We ran HSE06+D3 on trigonal Br9 Rb3 Sb2 (P-3m1, #164) and found that its formation energy is -1.25 eV per atom.

When LiCuVO4 (Imma) is calculated with PBE+D3, the formation energy is -1.82 eV per atom.

When orthorhombic Cs2 Cu1 Nb1 Se4 (Fddd, #70) is calculated with r2SCAN+D3, the formation energy is -1.14 eV per atom.

When delafossite CuInO2 (R-3m) is calculated with B3LYP, the formation energy is -1.32 eV per atom.

Measurements on Cr2N (P-31m) find a formation enthalpy of -31 kcal/mol. When trigonal Cr2N (dichromium nitride) (P-31m, #162) is calculated with PBEsol, the formation energy is -0.54 eV per atom.

When monoclinic LiNb3O8 (lithium triniobate) (P21/c, #14) is calculated with PBE, the formation energy is -2.63 eV per atom.

In the lab, AgF (Fm-3m) shows a formation enthalpy of -205 kJ/mol, or -1.06 eV per atom (at 298 K, from a thermochemical table). When rock-salt silver monofluoride is calculated with PBEsol, the formation energy is -0.83 eV per atom.

In experiments on Cu3N (Pm-3m), the formation enthalpy is 17.8 kcal/mol (298 K). We ran PBE on cubic Cu3N (cuprous nitride) (Pm-3m, #221) and found that its formation energy is 0.30 eV per atom.

In the lab, Ge1 Ir1 (Pnma) shows a formation enthalpy of -66.2 kJ/mol, or -0.343 eV per atom (by direct synthesis calorimetry). We ran r2SCAN+rVV10, corrected for spin-orbit coupling on orthorhombic Ge1 Ir1 (Pnma, #62) and found that its formation energy is -0.31 eV per atom.

When Bi1 Cu3 S3 (P212121) is measured, the formation enthalpy is -210 kJ/mol, or -0.311 eV per atom (at 298 K, by electromotive force measurements). We ran vdW-DF3-opt2 on orthorhombic Bi1 Cu3 S3 (P212121, #19) and found that its formation energy is -0.26 eV per atom.

We ran optB86b-vdW on layered perovskite Sr2RuO4 (I4/mmm) and found that its formation energy is -2.32 eV per atom.

We ran LDA on orthorhombic B3 N1 O10 Pb3 (Pnma, #62) and found that its formation energy is -1.88 eV per atom.

Experimentally, PtGe (Pnma) has a formation enthalpy of -91 kJ/mol (by direct synthesis calorimetry). When orthorhombic platinum monogermanide is calculated with SCAN, the formation energy is -0.61 eV per atom.

We ran RPBE on orthorhombic Tl3PS4 (thallium tetrathiophosphate) (Pnma, #62) (remark: it relaxed far from the starting structure) and found that its formation energy is -0.45 eV per atom.

As measured, TbN (Fm-3m) has a formation enthalpy of -350 kJ/mol (powder, 298 K, oxide melt solution calorimetry). When cubic TbN (terbium mononitride) (Fm-3m, #225) is calculated with HSEsol, the formation energy is -1.88 eV per atom.

When NaV2O5 (Pmmn) is calculated with HSEsol, the formation energy is -2.49 eV per atom.

We ran MS2 on half-Heusler MnNiSb (F-43m, #216) and found that its formation energy is -0.27 eV per atom.

When ScAl3 (Pm-3m) is measured, the formation enthalpy is -174 kJ/mol (L12 ordered cubic, 300 K). When L12 scandium trialuminide is calculated with revPBE, the formation energy is -0.44 eV per atom.

Experiment gives NbMn2 (P63/mmc) a formation enthalpy of -45.04 kJ/mol (C14 Laves, MgZn2-type, 298 K, drop isoperibolic calorimetry in Ni bath). We ran r2SCAN on NbMn2 Laves phase and found that its formation energy is -0.05 eV per atom.

We ran SCAN on trigonal Ca1 N2 Zn2 (P-3m1, #164) and found that its formation energy is -0.53 eV per atom.

We ran RPBE on Ti2InC (P63/mmc) and found that its formation energy is -0.65 eV per atom.

When rhombohedral MnPSe3 (manganese phosphorus triselenide) (R-3, #148) is calculated with SCAN, the formation energy is -0.45 eV per atom.

We ran PBE0 on tetragonal Ba1 Cu1 F1 Te1 (P4/nmm, #129) and found that its formation energy is -2.16 eV per atom.

We ran LDA on tetragonal Nb5Ge3 and found that its formation energy is -0.55 eV per atom.

We ran LDA on monoclinic MnB4 (manganese tetraboride) (P21/c, #14) and found that its formation energy is -0.33 eV per atom.

We ran optB88-vdW on phenacite-type zinc germanate and found that its formation energy is -1.72 eV per atom.

We ran vdW-DF2 on Ba2CuTeO6 (C2/m) (remark: it relaxed far from the starting structure) and found that its formation energy is -1.98 eV per atom.

In experiments on NdPO4 (P21/c), the formation enthalpy is -1965 kJ/mol (monazite, powder, 298.15 K, high temperature drop solution calorimetry). We ran MS2 on monoclinic NdPO4 (neodymium orthophosphate) (P21/c, #14) and found that its formation energy is -3.08 eV per atom.

We ran r2SCAN, corrected for spin-orbit coupling on hexagonal Ba1 Sn5 (P6/mmm, #191) and found that its formation energy is -0.28 eV per atom.

We ran rVV10 on tetragonal CsAuCl3 perovskite (I4/mmm) and found that its formation energy is -1.25 eV per atom.

When monoclinic TiS3 (titanium trisulfide) (P21/m, #11) is calculated with revPBE+D3, the formation energy is -1.08 eV per atom.

We ran r2SCANh on hexagonal Cu1 Dy1 Ge1 (P63mc, #186) and found that its formation energy is -0.80 eV per atom.